First-principles data

Calculations on CdZnSnO4 [Pmma] (-1.6% biaxial strain in the (001) plane) with DFT-PBE yield a strain energy of 4.079 meV atom⁻¹ and a mean in-plane normal stress in the tension-positive convention of -2.960 GPa. Experiment gives HfCo2 (Fd-3m) a volume of 13.68 Å³/atom (diffraction). Calculations on HfCo2 [Fd-3m] with PET-OMAD-S (machine-learned potential) yield an average volume per atom of 13 A^3/atom.